Simulation summary

crystal & symmetry & case & theory & calculated smallest valence-to-conduction band gap at the same k-point [eV] & measured \\
\hline
ScInN2 & R-3m & - & mBJ & 3.536 & - \\
Cd4SSe3 & Cm & - & GW (G₀W₀@HSE06) & 1.976 & - \\
NaBiHf2O6 & R3 & +3% uniaxial strain along [11-20] & HSE06 & 4.495 & - \\
ScAl2N3 & Cmc21 & - & DD-r²SCANH & 4.948 & - \\
CsSrF3 & R-3c & - & LDA & 6.174 & - \\
ScNbO4 & C2/m & - & HSE06 & 5.321 & ScNbO4 (P2/c): optical gap = 4.8 eV (from a fit with excitons, not a Tauc plot, at room temperature, by diffuse reflectance, on a powder) \\
CaAg2Se2 & P-3m1 & on the lattice of SrAg2Se2 & HSE06 & 1.434 & - \\
Cs2SbOF5 & I4mm & - & PBEsol & 3.230 & - \\
ZnS & P3m1 & - & HSE06 & 3.417 & ZnS (sphalerite, F-43m): band gap = 3.7 eV (0 K) \\
RbNaSe & P4/nmm & - & PBEsol & 2.003 & - \\
BiVO4 & I41/amd & on the lattice of YVO4 & DD-r²SCANH & 3.709 & - \\
GaTaO4 & Cmmm & - & HSE06 & 3.564 & - \\